{"formula": "ferroelectric orthorhombic HfO2", "xc": "r2SCAN meta-GGA", "lattice parameter a [Å]": 5.222, "b-axis length [Å]": 5.008, "unit-cell edge length c [Å]": 5.037, "crystallographic density D_x [g cm⁻³]": 10.61, "average distance from each atom to its closest neighbor [Å]": 2.053, "distance from hafnium to the closest atom in its first coordination shell [Å]": 2.025, "experiment": "HfO2 (tetragonal, P42/nmc): density = 10.01 g/cm³ (theoretical density)"}
{"formula": "GaAlSc6Si4", "sg": "C2/m, No. 12", "xc": "r2SCAN meta-GGA", "lattice parameter a [Å]": 5.598, "b-axis length [Å]": 14.32, "unit-cell edge length c [Å]": 5.598, "crystallographic density D_x [g cm⁻³]": 3.546, "average distance from each atom to its closest neighbor [Å]": 2.733, "conventional-cell β [°]": 92.50}
{"formula": "Ag2ZnSiSe2S2", "sg": "C2", "xc": "DFT (PBEsol)", "lattice parameter a [Å]": 8.078, "b-axis length [Å]": 10.57, "unit-cell edge length c [Å]": 5.641, "crystallographic density D_x [g cm⁻³]": 5.079, "average distance from each atom to its closest neighbor [Å]": 2.297, "conventional-cell β [°]": 133.8}
{"formula": "NaLiZnTe2", "sg": "P3m1", "xc": "r2SCAN meta-GGA", "lattice parameter a [Å]": 4.463, "unit-cell edge length c [Å]": 7.610, "crystallographic density D_x [g cm⁻³]": 4.434, "average distance from each atom to its closest neighbor [Å]": 2.768}
{"formula": "Ag2BaBr8", "sg": "I422, No. 97", "xc": "DFT (PBEsol)", "lattice parameter a [Å]": 7.616, "unit-cell edge length c [Å]": 11.81, "crystallographic density D_x [g cm⁻³]": 4.811, "average distance from each atom to its closest neighbor [Å]": 2.578, "distance from silver to the closest atom in its first coordination shell [Å]": 2.513, "distance from Ag to its farthest first-shell neighbor [Å]": 2.513}
{"formula": "zinc blende BeS", "case": "at 3 GPa", "xc": "r2SCAN meta-GGA", "lattice parameter a [Å]": 4.822, "crystallographic density D_x [g cm⁻³]": 2.434, "average distance from each atom to its closest neighbor [Å]": 2.088, "distance from sulfur to the closest atom in its first coordination shell [Å]": 2.088, "distance from S to its farthest first-shell neighbor [Å]": 2.088, "volumetric change [%]": -2.869, "experiment": "BeS (ZnS type, F-43m) at ambient pressure: density = 2.36 g/cm³; BeS (sphalerite, F-43m) at ambient pressure: a = 4.865 Å (298 K)"}
{"formula": "CuTlS", "sg": "P4/nmm, No. 129", "xc": "r²SCAN+rVV10", "lattice parameter a [Å]": 3.855, "unit-cell edge length c [Å]": 8.261, "crystallographic density D_x [g cm⁻³]": 8.116, "average distance from each atom to its closest neighbor [Å]": 2.616, "average bond length from Cu to its 4 closest atoms [Å]": 2.388, "experiment": "a = 3.922, c = 8.123 Å (X-ray diffraction)"}
{"formula": "Zr2SiAsTe2", "sg": "P-4m2", "case": "+2.25% biaxial strain in the (001) plane", "xc": "r²SCAN+D3(BJ)", "lattice parameter a [Å]": 3.812, "unit-cell edge length c [Å]": 9.688, "crystallographic density D_x [g cm⁻³]": 6.378, "average distance from each atom to its closest neighbor [Å]": 2.831, "distance from zirconium to the closest atom in its first coordination shell [Å]": 2.800, "distance from Zr to its farthest first-shell neighbor [Å]": 2.998}
{"formula": "Zn5S4Te", "sg": "I-4, No. 82", "xc": "r2SCAN meta-GGA", "lattice parameter a [Å]": 8.743, "unit-cell edge length c [Å]": 5.533, "crystallographic density D_x [g cm⁻³]": 4.576, "average distance from each atom to its closest neighbor [Å]": 2.366}
{"formula": "SnSi2Ge3", "sg": "P3m1", "xc": "r2SCAN meta-GGA", "lattice parameter a [Å]": 4.036, "unit-cell edge length c [Å]": 20.10, "crystallographic density D_x [g cm⁻³]": 4.601, "average distance from each atom to its closest neighbor [Å]": 2.442}
{"formula": "AlNi2Mg", "sg": "P4/mmm, No. 123", "case": "under uniaxial strain of +1.5% in the [110] direction", "xc": "r2SCAN meta-GGA", "lattice parameter a [Å]": 2.908, "unit-cell edge length c [Å]": 6.059, "crystallographic density D_x [g cm⁻³]": 5.467, "average distance from each atom to its closest neighbor [Å]": 2.499, "distance from magnesium to the closest atom in its first coordination shell [Å]": 2.643, "distance from Mg to its farthest first-shell neighbor [Å]": 3.030}
{"formula": "Al4PAs3", "sg": "P-4m2, No. 115", "case": "+1% (001) biaxial strain", "xc": "r2SCAN meta-GGA", "lattice parameter a [Å]": 4.018, "unit-cell edge length c [Å]": 11.13, "crystallographic density D_x [g cm⁻³]": 3.360, "average distance from each atom to its closest neighbor [Å]": 2.437, "distance from arsenic to the closest atom in its first coordination shell [Å]": 2.457, "distance from As to its farthest first-shell neighbor [Å]": 2.459}